{"compound": "Ir2Au5", "space_group": "C2/m", "method": "r2SCAN", "volume [Å³ per atom]": 16.6}
{"compound": "MnIr3", "space_group": "P4/mmm", "system": "+2.25% biaxial strain in the (110) plane", "method": "PBEsol", "remark": "not the ground state", "volume [Å³ per atom]": 13.9}
{"compound": "NiAs-type PtSn", "method": "LDA", "density of states within about 0.4 eV of the Fermi level [states/eV per atom]": 0.374}
{"compound": "CsIn4I5", "space_group": "I4/m", "method": "PBEsol", "hole mass (harmonic mean over directions) [m_e]": 0.572, "elastic constant C11 [GPa]": 34.13, "elastic constant C12 [GPa]": 9.14, "elastic constant C13 [GPa]": 3.03, "elastic constant C33 [GPa]": 39.81}
{"compound": "SnGe3O4", "space_group": "P1", "system": "+1.5% biaxial strain in the (001) plane", "method": "r2SCAN+rVV10", "remark": "without LO-TO splitting", "top optical phonon [cm⁻¹]": 590}
{"compound": "ZrSi2", "space_group": "Cmcm", "system": "-2% biaxial strain in the (001) plane", "method": "r2SCAN", "volume [Å³ per atom]": 16.3, "observed": "unstrained ZrSi2 (Cmcm): volume 16.71 Å³/atom (diffraction)"}
{"compound": "3R-MoSSe", "method": "evGW0@PBEsol", "computed smallest direct gap [eV]": 2.022}
{"compound": "InGa3PSbAs2", "space_group": "Pmm2", "method": "PBEsol", "longitudinal speed of sound in a polycrystal [km/s]": 4.617, "transverse speed of sound in a polycrystal [km/s]": 2.637, "elastic Debye temperature [K]": 299.7}